Simulation summary

Formula  Symmetry  System  Method  Remark  Result  lab value
Ti3MoCo2  Fmm2  -  EAM (force field)  doubtful: it relaxed to a cell whose proportions differ from the given one's by over 8%  bulk modulus B0 150 GPa  -
Hf2CN  R-3m, No. 166  biaxially strained by -1% in the (0001) plane  MACE-MPA-0 (machine-learned potential)  -  total energy per atom referenced to zero strain 4.587 meV atom⁻¹; average in-plane stress (tensile positive) -6.223 GPa  -
PtCo4Ge  P-6m2, No. 187  -  r2SCAN  -  formation energy 0.06 eV/atom  -
Hg3SSe2  I-4m2  -  SevenNet-0 (machine-learned potential)  without LO-TO splitting  highest phonon wavenumber at q = 0 (without LO–TO splitting) 211 1/cm  -
Ni3PtCo3  R3m, No. 160  -2% uniaxial strain parallel to [0001]  PBEsol  -  lattice parameter a 2.553 Å; c lattice constant 41.60 Å; ρ_calc 11.63 g/cm^3; average nearest-neighbor distance 2.432 Å; shortest Ni–X distance (X in the first shell) 2.405 Å; longest Ni bond length in the first coordination shell 2.614 Å  -
Sr2CaRu3O9  Cmmm  -  PBEsol  doubtful: it includes the strain energy of another functional's geometry  formation energy -1.82 eV/atom  -
sinoite (disilicon dinitride oxide)  -  under biaxial strain of -4.5% in the (010) plane, other dimensions fixed  LDA  -  calculated lowest direct bandgap 6.058 eV  -
ReMoW2S8  P-6m2, No. 187  shear strain of +1.5% between the [1-100] and [0001] directions  PBE+D3(BJ)  -  average nearest-neighbor distance 2.401 Å; shortest S–X distance (X in the first shell) 2.390 Å; longest S bond length in the first coordination shell 2.410 Å  -
TiNbC2  P4/mmm  -  r2SCAN  -  average volume per atom 10.7 Å³ per atom  -
PtLa2GeO6  R-3, No. 148  keeping the La2PtSiO6 lattice  PW91  -  N(E) within ~0.2 eV of EF 0.429 states/eV per atom  -
K4Ag2AsBi  Amm2, No. 38  -  PET-MAD-S 1.6+D3(BJ) (machine-learned potential)  -  formation energy -0.46 eV/atom  -
ZnHgS2  P3m1, No. 156  pressure: 3 GPa  Stillinger-Weber (force field)  -  average volume per atom 21.6 Å³ per atom  -
Re4S3Te5  P3m1, No. 156  -  rVV10  -  formation energy 0.08 eV/atom  -
B2 RuAl  Pm-3m  -  LDA  -  elastic stiffness c44 140.2 GPa; VRH Poisson's ratio 0.283; longitudinal wave speed cL in a polycrystal 6.878 km/s; polycrystalline shear wave velocity 3.786 km/s; elastic Debye temperature θD 535.6 K  Poisson's ratio 0.28 (polycrystal, experimental column of Table 8)
W4GeSi7  Amm2, No. 38  pressure: 8 GPa  r2SCAN  -  longest Si bond length in the first coordination shell 2.633 Å; dilatation ΔV/V -3.224 %  -
RbLaZr2O6  Amm2  -  LDA  -  direction-averaged hole mass mh (harmonic mean) 1.357 m₀  -
MoS2  -  sheet, +1.2% biaxial strain in its plane  GFN1-xTB (tight binding)  -  total energy per atom referenced to zero strain 2.993 meV atom⁻¹; mean normal membrane stress (tension positive) 1.254 N/m  -
V2HfSi3C6  P31m, No. 157  -  MACE-MPA-0 (machine-learned potential)  -  Voigt–Reuss–Hill shear modulus 79.92 GPa; Hill Young's modulus EH 210.2 GPa; elastic stiffness c11 321.2 GPa; elastic stiffness c12 138.9 GPa; elastic stiffness c13 135.5 GPa; elastic stiffness c33 255.4 GPa  -
ZrHfGe2O8  Amm2, No. 38  -  HSE06  -  calculated band-gap energy 2.60 eV  -
SnHfSr2O6  Fm-3m, No. 225  -  SevenNet-l3i5 (machine-learned potential)  -  formation energy -2.79 eV/atom  -
HfZr4O10  I4/m  -  PBE  without LO-TO splitting  highest phonon wavenumber at q = 0 (without LO–TO splitting) 639 1/cm  -
Mg2ZnO3  P-3m1  +3% biaxial strain in the (0001) plane  PBE+D3(BJ)  doubtful  direction-averaged hole mass mh (harmonic mean) 1.592 m₀  -
MoW3S3Se5  Cm, No. 8  -  SCAN  -  calculated band-gap energy 0.86 eV  -
RhIrAl2  P4/mmm  -  PET-OMat-S (machine-learned potential)  -  average volume per atom 13.6 Å³ per atom  -
MoAg  Cmmm  +1.5% shear strain between [010] and [100]  PET-MAD-S 1.6 (machine-learned potential)  -  total energy per atom referenced to zero strain 1.040 meV atom⁻¹; shearing stress (τ) 1.336 GPa  -
Mg2LiPd3In2  P-4m2  -  MACE-MPA-0 (machine-learned potential)  -  Voigt–Reuss–Hill shear modulus 31.39 GPa; Hill Young's modulus EH 83.33 GPa; elastic stiffness c11 143.5 GPa; elastic stiffness c12 29.88 GPa; elastic stiffness c13 69.86 GPa; elastic stiffness c33 98.66 GPa  -
wurtzite aluminum nitride  -  shear strain of +2.4% between the [0001] and [1-100] directions  HSE06  -  calculated band-gap energy 5.37 eV  unstrained AlN (2H, P63mc): band gap 6.2 eV (300 K)
WSSe  P-6m2, No. 187  biaxially strained by -3% in the (0001) plane  PW91  -  calculated band-gap energy 0.83 eV  WSSe (P3m1): optical gap 1.84 eV (film, 1 layer, photoluminescence band centre)
CrHf2N3  I4/mmm, No. 139  -  PBE  -  formation energy -1.34 eV/atom  -
AlGaIn2O6  R3, No. 146  -  PBE  -  average volume per atom 11.2 Å³ per atom  -
hexagonal cesium cadmium bromide  -  under uniaxial strain of +1% in the [0001] direction, other dimensions fixed  PBEsol  without LO-TO splitting  highest phonon wavenumber at q = 0 (without LO–TO splitting) 181 1/cm  -
NaCl-type lanthanum arsenide  -  biaxially strained by -3.6% in the (001) plane  PBE  -  calculated band-gap energy 0.00 eV  -